Q: What does HSE06 give for cubic Mg6 Si1 Zn1 (Pm-3, #200)?
A: The heat of formation is 0.03 eV atom⁻¹.

Task: estimate the PBEsol result for In2Al3As4Sb (Cm).
Answer: computed energy gap 0.66 eV

Q: What does LDA give for rhombohedral Co1 Ni2 Pd1 (R3m, #160) (+1.2% isotropic strain within the (0001) plane)?
A: The density of electronic states g(E) within roughly 0.2 eV on either side of the Fermi level is 1.363 states/eV per atom, the Fermi-surface average of vF is 2.572 10⁵ m/s, the degree of spin polarisation around EF is -71.15 % and the largest local magnetic moment (spin contribution) is 1.753 μB.

Q: What does PET-OMAD-S (machine-learned potential) give for rhombohedral Cu1 In1 S2 (R3m, #160)?
A: The compression modulus is 67 GPa.
Experimentally, Cu1 In1 S2 (I-42d) has a bulk modulus of 75 GPa.

Q: What does HSE06 give for orthorhombic N3 Ta1 Ti2 (Amm2, #38)?
A: The density of electronic states g(E) within roughly 0.2 eV on either side of the Fermi level is 0.469 states/eV per atom.

Task: estimate the PBEsol result for BaCuSn2 (R-3m) (remark: without LO-TO splitting).
Answer: maximum zone-center phonon frequency (no LO-TO splitting) 169 cm-1

Task: estimate the HSE06 result for tetragonal Ba3 Be1 N2 S1 (P4/mmm, #123).
Answer: V/N 24.2 Å^3/atom

Q: What does PBEsol give for tetragonal Cu3 Pd1 (I4/mmm, #139)?
A: The density of electronic states g(E) within roughly 0.2 eV on either side of the Fermi level is 0.336 states/eV per atom, the Fermi-surface average of vF is 7.784 10⁵ m/s, the Drude plasma energy ħω_p averaged over directions is 7.041 eV, the in-plane Drude plasma frequency is 6.821 eV, the Drude ħω_p (c-axis component) is 7.462 eV and the orientationally averaged ρλ figure of merit is 8.636 10⁻¹⁶ Ω m².

Task: estimate the N12 result for orthorhombic Ge2 S1 Se1 Te2 (Imm2, #44).
Answer: V/N 24.0 Å^3/atom

Q: What does vdW-DF2 give for tetragonal Ag1 Ba1 Ga3 (I-4m2, #119)?
A: The V/N is 27.2 Å^3/atom.

Q: What does r2SCAN+D4 give for Li2MgCl2Br2 (Cmmm)?
A: The computed smallest direct gap is 5.910 eV.

Task: estimate the r²SCAN result for tetragonal Ag1 Au1 In4 (P4/mmm, #123).
Answer: lowest q = 0 optical phonon frequency ν_opt (minus sign if imaginary) 52.44 cm-1

Task: estimate the PBEsol result for trigonal Cu2 Mg1 Se2 (P-3m1, #164).
Answer: computed energy gap 0.39 eV

Q: What does MS-PBEl give for Ag4CaSb2 (R-3m)?
A: The density of electronic states g(E) within roughly 0.2 eV on either side of the Fermi level is 0.147 states/eV per atom.

Task: estimate the PET-MAD-S 1.6 (machine-learned potential) result for cubic Au3 Nb1 Se4 (P-43m, #215).
Answer: heat of formation -0.40 eV atom⁻¹

Task: estimate the r²SCAN result for wurtzite AlP (P63mc) (-0.8% biaxial strain in the (0001) plane).
Answer: lowest q = 0 optical phonon frequency ν_opt (minus sign if imaginary) 111.1 cm-1, direction-averaged lattice contribution to the thermal conductivity at 300 K 101.3 W/(m·K), basal-plane (⊥ c) lattice thermal conductivity at T = 300 K 103.8 W/(m·K), c-axis component of the lattice thermal conductivity tensor at 300 K 96.23 W/(m·K) and mean κ_lat of the monoisotopic crystal at T = 300 K 101.3 W/(m·K)
As measured, unstrained AlP (F-43m) has a thermal conductivity of 0.9 W/(cm K) (300 K). As measured, unstrained AlP (cubic, F-43m) has a thermal conductivity of 92 W/(m K). As measured, unstrained AlP (zincblende, F-43m) has a thermal conductivity of 90 W/(m K) (298 K).

Q: What does r²SCAN give for orthorhombic C1 La1 Ti1 (Pmmn, #59)?
A: The λe-ph is 0.855 and the electron mean free path at 300 K is 1.954 nm.

Q: What does HSE06 give for rhombohedral Ag1 B1 C4 N1 P3 (R3m, #160) (remark: doubtful: it includes the strain energy of another functional's geometry)?
A: The mixing energy relative to AgBC4N4 and AgBC4P4 in the P-43m structure is -22.41 meV atom⁻¹.

Q: What does rev-vdW-DF2+SOC give for MnCo2Ge (Fm-3m) (+1.6% uniaxial strain along [111])?
A: The density of electronic states g(E) within roughly 0.2 eV on either side of the Fermi level is 0.314 states/eV per atom, the largest local magnetic moment (spin contribution) is 3.010 μB and the largest magnitude of the atomic orbital moment μL is 0.029 μB.
Experimentally, unstrained MnCo2Ge (Fm-3m) has an ordered moment of 3.25 μB (for Mn, XMCD).

Q: What does LAK give for tetragonal Mo1 Rh2 Ru4 Ta1 (P4/mmm, #123)?
A: The computed energy gap is 0.00 eV.

Q: What does HSE06 give for rhombohedral Mo4 Nb3 (R3m, #160)?
A: The computed energy gap is 0.00 eV.

Q: What does HISS give for cubic Au2 Ga1 Mn1 (Fm-3m, #225)?
A: The V/N is 16.8 Å^3/atom.

Task: estimate the PBEsol result for rhombohedral La1 O6 Ra2 Sb1 (R-3, #148) (+1.5% strain along the [11-20] axis, no transverse cell relaxation).
Answer: εs 27.8

Task: estimate the r2SCAN-L result for tetragonal Co1 Pt1 Si1 (P4/nmm, #129).
Answer: V/N 12.8 Å^3/atom